TaSe2 [Cmce], sheet, 2 layers | HSEsol+SOC | work function Φ: 5.58 eV; vs experiment: TaSe2 (P63/mmc): work function = 5.5 eV (film, 4 layers, in-situ ultraviolet photoemission)
Ru1 Ta5, (010) slab, roughly 14 Å in thickness, a {110} face of the cubic parent, outermost tantalum substituted with niobium | MS-B86bl | work function Φ: 4.41 eV
As2 Hf1 Ti2 Zr1 (100) [I4mm], 3.7 Å thick layer | HSE06 hybrid DFT | work function Φ: 3.71 eV
CeRuSn [C2/m], (001) surface, 14.4 Å film | HSE06 hybrid DFT | work function Φ: 4.14 eV